First-principles data

We ran PBE+D3(BJ) on Al₄Se₃S (P3m1, No. 156) and found that its volume is 23.8 Å³ per atom.
We ran r2SCAN on NaPb (P4/mmm, No. 123) and found that its elastic Debye temperature is 163.9 K.
We ran PBEsol on w-AlN (+2% [11-20] uniaxial strain) (remark: without LO-TO splitting) and found that its top optical phonon is 708 cm⁻¹. Experimentally, AlN (F-43m) has a highest zone-centre phonon of 646 cm⁻¹ (film, infrared spectroscopic ellipsometry).
We ran PBEsol on YInO3 (R32) and found that its lattice constant a is 5.608 Å, its lattice constant c is 14.97 Å, its density is 6.150 g/cm³ and its mean distance to the nearest neighbour is 2.176 Å.
When NaYMnO₄ (Pbcm, No. 57) is calculated with PBE+U, the largest spin moment on one atom is 2.980 μB.
We ran HSE06@PBE on ZrSi5N8 (I-4) (-0.75% biaxial strain in the (001) plane) and found that its calculated smallest direct gap is 4.884 eV.
When Ti₃Ta₂Al₁₁ (P4mm, No. 99) (+2.4% [100] uniaxial strain) is calculated with PBE, the density of states within about 0.4 eV of the Fermi level is 0.417 states/eV per atom.
When Mn₃Ga (Pm-3n, No. 223) (-0.5% [111] uniaxial strain) is calculated with PBEsol, the volume is 11.2 Å³ per atom.